Computed values

Ca3MnC4 (calcium manganese carbide) (space group C2/m) by DFT-PBEsol => bulk elastic modulus 69 GPa
BaGa2Se2Te2 (space group Cccm) by DFT-HSE06 => calculated energy gap 1.92 eV
Rh2Cu3 intermetallic (space group I4/mmm), at 4 GPa by optB88-vdW => density of states within about 0.2 eV of the Fermi energy 1.298 states/eV per atom, spin polarization near EF -11.30 %, maximum local spin moment 0.267 μB
Bi2S2BrI (space group Pmm2) by HSE06+D3 => volume 34.0 Å3/atom
MnCoSe2 (manganese cobalt selenide) (space group P-4m2) by rVV10 (remark: doubtful) => C12 26.63 GPa, C13 16.67 GPa, C33 36.57 GPa, C44 11.03 GPa, maximum local spin moment 2.601 μB, VRH Poisson's ratio 0.255
SbTeCl (space group P63mc) by GW (G0W0@PBE) => calculated minimum vertical band gap 1.460 eV
wurtzite GaP (space group P63mc), under biaxial strain of -0.75% in the (10-10) plane by DFT-PBEsol (remark: without LO-TO splitting) => maximum zone-center phonon frequency (no LO-TO splitting) 373 cm⁻¹; vs observed: unstrained GaP (F-43m): highest zone-centre phonon = 366 cm⁻¹ (300 K, infrared reflectivity)
Pd2InF8 (palladium indium fluoride) (space group C2/m), uniaxial [010] strain of +1%, laterally clamped by DFT-r2SCAN (remark: without LO-TO splitting) => maximum zone-center phonon frequency (no LO-TO splitting) 593 cm⁻¹